DFT-r2SCAN gives MoIr$_{3}$ [P6$_{3}$/mmc, hexagonal] a volume per atom of 14.5 Å³ per atom. In the lab, it shows a volume of 14.29 Å³/atom (diffraction).
DFT-r2SCAN gives ε-dititanium nitride [P4$_{2}$/mnm, tetragonal] (+2.4% biaxial strain in the (110) plane) a volume per atom of 12.8 Å³ per atom. In the lab, unstrained Ti2N (P42/mnm) shows a volume of 12.37 Å³/atom (diffraction).
DFT-HSE06 predicts that Pt$_{2}$NiTi$_{3}$ [R3m, rhombohedral] has a volume per atom of 17.7 Å³ per atom.
MACE-MPA-0 (machine-learned potential) gives CaAg$_{2}$PbSSe$_{3}$ [P1, triclinic] a volume per atom of 26.5 Å³ per atom.
PET-OMat-S (machine-learned potential) gives Ga$_{2}$Al$_{2}$NSb$_{3}$ [P3m1, trigonal] a volume per atom of 24.9 Å³ per atom.
SevenNet-0+D3(BJ) (machine-learned potential) gives LiHg2TlTe4 [I-42m] a volume per atom of 33.8 Å³ per atom.
r2SCAN+D3(BJ) predicts that C$_{2}$N$_{2}$Se [Cmce, orthorhombic] (at 2 GPa) has a volume per atom of 17.8 Å³ per atom. As measured, C2N2Se (Pbca) at ambient pressure has a volume of 18.94 Å³/atom (200 K, diffraction).
SOGGA gives CoAuAgSn2 [P3m1] (spins ferromagnetic) a volume per atom of 18.3 Å³ per atom.
DFT-PBEsol predicts that wolframite-type MgWO4 [P2/c] (-1.5% uniaxial strain along [010]) has a volume per atom of 10.9 Å³ per atom. In the lab, unstrained MgWO4 (P2/c) shows a volume of 11.00 Å³/atom (diffraction).
PET-MAD-S 1.6 (machine-learned potential) predicts that Rb2Pb3Te5 [C2/m] has a volume per atom of 40.5 Å³ per atom.
DFT-PBEsol predicts that MnFe6Ge [P-6m2] (+3.6% uniaxial strain along [11-20]) (remark: doubtful) has a volume per atom of 11.0 Å³ per atom.
PET-OMat-S (machine-learned potential) predicts that CoNi5Si6 [Pmm2] has a volume per atom of 11.5 Å³ per atom.
DFT-PBEsol predicts that Mo$_{3}$Co$_{2}$Cu$_{3}$ [R32, rhombohedral] has a volume per atom of 12.8 Å³ per atom.
DFT-PBEsol predicts that Lu$_{2}$Mo$_{2}$C$_{3}$ [C2/m, monoclinic] has a volume per atom of 13.7 Å³ per atom.
rev-vdW-DF2 gives ordered TaTe$_{1.75}$S$_{0.25}$ [Pm, monoclinic] (+1.5% biaxial strain in the (001) plane) a volume per atom of 26.1 Å³ per atom.
DFT-PBEsol predicts that Nb$_{3}$SnGe$_{5}$ [C2, monoclinic] has a volume per atom of 16.6 Å³ per atom.
DFT-PBEsol gives BaMg$_{2}$P$_{2}$O$_{8}$ [P-3, trigonal] (-3% biaxial strain in the (0001) plane) a volume per atom of 14.8 Å³ per atom.
DFT-r2SCAN predicts that ZnIn2SnSb4 [Pmm2] has a volume per atom of 33.5 Å³ per atom.
optB88-vdW gives NaLaZr$_{2}$O$_{6}$ [P4/mmm, tetragonal] a volume per atom of 14.0 Å³ per atom.
DFT-r2SCAN predicts that orthorhombic barium disilicide (+2.4% biaxial strain in the (100) plane) has a volume per atom of 30.3 Å³ per atom. When unstrained BaSi2 (Pnma) is measured, the volume is 29.03 Å³/atom (diffraction).
MACE-MPA-0 (machine-learned potential) predicts that CrCo [P-6m2, hexagonal] has a volume per atom of 10.7 Å³ per atom.
DFT-PBEsol predicts that YSc$_{3}$O$_{6}$ [R-3, rhombohedral] has a volume per atom of 13.0 Å³ per atom.
DFT-PBEsol predicts that Ba$_{3}$SnS$_{4}$ [P4/mmm, tetragonal] has a volume per atom of 30.1 Å³ per atom.
DFT-PBEsol predicts that NbW$_{6}$Al [R-3m, rhombohedral] has a volume per atom of 15.7 Å³ per atom.